{"formula": "cubic pyrochlore Cd2Re2O7", "xc": "PET-OMat-S (machine-learned potential)", "average volume per atom [Å^3/atom]": 12.7, "lab value": "volume = 12.13 Å³/atom (diffraction)"}
{"formula": "Hf5ZrN6", "sg": "P-6m2", "case": "-3% biaxial strain in the (0001) plane", "xc": "r2SCAN", "cell length a [Å]": 3.048, "lattice parameter c [Å]": 16.52, "crystal density [g/cc]": 13.34, "average nearest-neighbour interatomic distance [Å]": 2.227, "minimum first-shell distance around N [Å]": 2.217, "longest N bond length in the first coordination shell [Å]": 2.264}
{"formula": "Ga3AlN4", "sg": "P-4m2, no. 115", "xc": "PET-OMAD-S (machine-learned potential)", "remark": "without LO-TO splitting", "highest phonon wavenumber at q = 0 (without LO–TO splitting) [cm-1]": 744}
{"formula": "YNbCoAu", "sg": "Amm2, no. 38", "xc": "r2SCAN", "density of states within about 0.2 eV of the Fermi energy [states/eV per atom]": 0.464, "mean magnitude of the group velocity on the Fermi surface [10⁵ m/s]": 3.836}
{"formula": "Hg3Pb2SiCl18", "case": "2D form", "xc": "PBEsol", "CBM depth below vacuum [eV]": 6.09}
{"formula": "CoSi", "sg": "P63/mmc", "xc": "revPBE", "density of states within about 0.2 eV of the Fermi energy [states/eV per atom]": 0.495}
{"formula": "Na2NiAlF7", "sg": "Imma, no. 74", "case": "+1.2% shear strain between [100] and [001]", "xc": "PBEsol", "average nearest-neighbour interatomic distance [Å]": 1.935, "minimum first-shell distance around Ni [Å]": 1.966, "longest Ni bond length in the first coordination shell [Å]": 1.984}
{"formula": "ZrTiSi4", "sg": "F222, no. 22", "xc": "PBEsol", "density of states within about 0.2 eV of the Fermi energy [states/eV per atom]": 0.358}
{"formula": "Ti3Al3C5", "sg": "P63/mmc, no. 194", "xc": "r2SCAN+SOC", "theoretical band gap [eV]": 0.00}
{"formula": "Cs2Pb2Cl3I3", "sg": "P-4m2, no. 115", "case": "at 6 GPa", "xc": "PBE", "average volume per atom [Å^3/atom]": 36.7}
{"formula": "Mg2Si", "sg": "Fm-3m", "xc": "r2SCAN", "Voigt–Reuss–Hill shear modulus [GPa]": 51.23, "polycrystalline Young's modulus (Hill) [GPa]": 119.0, "elastic stiffness constant C11 [GPa]": 128.6, "elastic stiffness constant C12 [GPa]": 23.46, "elastic stiffness constant C44 [GPa]": 50.37, "lab value": "shear modulus = 47.6 GPa (Voigt average from measured stiffnesses), Young's modulus = 120 GPa (antifluorite), C11 = 121 GPa, C12 = 22 GPa (single crystal, 298 K, adiabatic), C44 = 46.4 GPa (300 K)"}
{"formula": "Ta2Nb5VN8", "sg": "P3m1, no. 156", "case": "at 9 GPa", "xc": "PBE", "density of states within about 0.4 eV of the Fermi energy [states/eV per atom]": 0.380}
{"formula": "CdZnTe2", "sg": "P3m1, no. 156", "xc": "PBEsol+D3", "average volume per atom [Å^3/atom]": 29.8}
{"formula": "InGaN2", "sg": "P-4m2, no. 115", "xc": "PBE", "average volume per atom [Å^3/atom]": 13.8}
{"formula": "TiSiO4", "sg": "F-43m", "xc": "PBEsol", "theoretical band gap [eV]": 3.95}
{"formula": "NiBiAsO5", "sg": "P-1, no. 2", "xc": "PBE+U", "formation energy per atom [eV/atom]": -1.65}
{"formula": "tetragonal perovskite strontium zirconium oxide", "xc": "PBEsol", "formation energy per atom [eV/atom]": -3.38, "lab value": "SrZrO3 (Pnma): formation enthalpy = -1778.2 kJ/mol (298 K)"}
{"formula": "SnSrTi2O6", "sg": "P4mm, no. 99", "xc": "LAK", "remark": "doubtful: it includes the strain energy of another functional's geometry", "formation energy per atom [eV/atom]": -2.97}
{"formula": "RuFe3Si4", "sg": "R3", "case": "+1% biaxial strain in the (0001) plane", "xc": "HSE06", "remark": "doubtful: the step to a band edge, which was taken from another method's bands, may not hold here", "theoretical band gap [eV]": 1.27}
{"formula": "PbAu2ZrSe4", "sg": "Imm2", "xc": "MACE-MPA-0 (machine-learned potential)", "remark": "doubtful: it relaxed to a cell whose proportions differ from the given one's by over 8%", "formation energy per atom [eV/atom]": -0.41}
{"formula": "InGa2AlS6", "sg": "R3", "xc": "MACE-MPA-0 (machine-learned potential)", "remark": "without LO-TO splitting", "highest phonon wavenumber at q = 0 (without LO–TO splitting) [cm-1]": 333}
{"formula": "Gd6Pt13Al4", "sg": "Im-3m, no. 229", "xc": "PBE+U", "theoretical gap between occupied and unoccupied bands at the sampled k-points (may overestimate the band gap, reported as 0 below 0.1 eV) [eV]": 0.00}
{"formula": "Ba3CdSn4O12", "sg": "Pmm2, no. 25", "case": "on the lattice of Ba3SrSn4O12", "xc": "TASK", "theoretical band gap [eV]": 2.27}
{"formula": "PbCdF4", "sg": "R-3m", "xc": "PBE", "lowest q = 0 optical phonon frequency ν_opt (minus sign if imaginary) [cm-1]": 58.16, "average high-frequency dielectric constant": 3.142, "directionally averaged long-wavelength refractive index": 1.773, "double refraction (n_e − n_o)": 0.025}